NbTaCr2C4 in Imma, Imma ordering, 62% unlike pairs / r2SCAN meta-GGA (remark: not the ground state) / volume: 10 Å³ per atom
CuRhHf4 in Cmmm / r2SCAN meta-GGA / volume: 18 Å³ per atom
Pd5Co2Fe in Cmmm / DFT (PBEsol) / volume: 13 Å³ per atom
BaIr in Cmcm / MACE-MPA-0 (machine-learned potential) / volume: 31 Å³ per atom
La3Ni2O6 (La326) in I4/mmm, under an applied pressure of 8 GPa / DFT (PBEsol) / volume: 13 Å³ per atom; vs measured: La3Ni2O6 (I4/mmm) at ambient pressure: volume = 13.83 Å³/atom (298 K, diffraction)
AgMnF6 in R-3 / r2SCAN meta-GGA / volume: 13 Å³ per atom
ordered TiSi0.5Ge0.5 in C2/m, biaxially strained by +1% in the (100) plane / r2SCAN meta-GGA / volume: 15 Å³ per atom
InSc2N in R-3m / r2SCAN meta-GGA / volume: 17 Å³ per atom
Sn4C2TeSe in P-6m2, under an applied pressure of 9 GPa / r2SCAN meta-GGA / volume: 19 Å³ per atom
CoTi2S4 in C2/m, at 6 GPa / GFN1-xTB (tight binding) (remark: doubtful: it relaxed to a cell whose proportions differ from the given one's by over 8%) / volume: 14 Å³ per atom
Au4In in Imma / DFT (PBEsol) / volume: 18 Å³ per atom
MoAs2 (molybdenum diarsenide) in C2/m / r2SCAN meta-GGA / volume: 17 Å³ per atom; vs measured: MoAs2 (C2): volume = 16.77 Å³/atom (diffraction)
GaMn3Ni2O8 in P2/c / PBE+U / volume: 11 Å³ per atom
AlAgGeO4 in I-4, biaxially strained by +2.4% in the (001) plane / r2SCAN meta-GGA / volume: 15 Å³ per atom
TlLaSeTe in P-6m2 / PBE0 / volume: 35 Å³ per atom
Mn3MgTe4 in P-43m / PET-OMat-S (machine-learned potential) (remark: not the ground state) / volume: 33 Å³ per atom
Pb3Cd2S3Se2 in R-3m / DFT (PBEsol) / volume: 24 Å³ per atom
ordered SnTe0.75Se0.25 in Pm-3m / r2SCAN+SOC / volume: 31 Å³ per atom
CdPb4Te5 in I4/mmm / DFT (PBEsol) / volume: 32 Å³ per atom
RuCo3Ir in R3m / DFT (PBEsol) / volume: 12 Å³ per atom
Rn in Fm-3m / PET-MAD-S 1.6+D3(BJ) (machine-learned potential) / volume: 67 Å³ per atom
AgGaS2 (silver gallium sulfide) in R-3m / HSE06 hybrid DFT / volume: 21 Å³ per atom; vs measured: AgGaS2 (I-42d): volume = 21.15 Å³/atom (diffraction)
Al2Co3Ti in P4/mmm / DFT (PBEsol) / volume: 12 Å³ per atom
TaLiTe2 in P63/mmc / optB88-vdW / volume: 23 Å³ per atom
MoMgSe4 in P2/c / r2SCAN meta-GGA / volume: 24 Å³ per atom
PtCr2WC in P4/mmm / HSE06 hybrid DFT / volume: 13 Å³ per atom
MgCdZnHgSe4 in Pmm2 / r2SCAN meta-GGA / volume: 27 Å³ per atom
BiSr2SbO2S3 in P-1, P-1 ordering, 60% unlike pairs / DFT (PBEsol) (remark: doubtful: it relaxed to a cell whose proportions differ from the given one's by over 8%) / volume: 22 Å³ per atom
Sr2TaNO3 in Immm, +3% biaxial strain in the (001) plane / DFT (PBEsol) / volume: 15 Å³ per atom
ordered In0.5Ga0.5P in P3m1 / optB88-vdW / volume: 24 Å³ per atom
SnGeO4 in I-4 / vdW-DF2 / volume: 20 Å³ per atom
Al5Mn2Lu in I4/mmm / PET-OMat-S (machine-learned potential) / volume: 16 Å³ per atom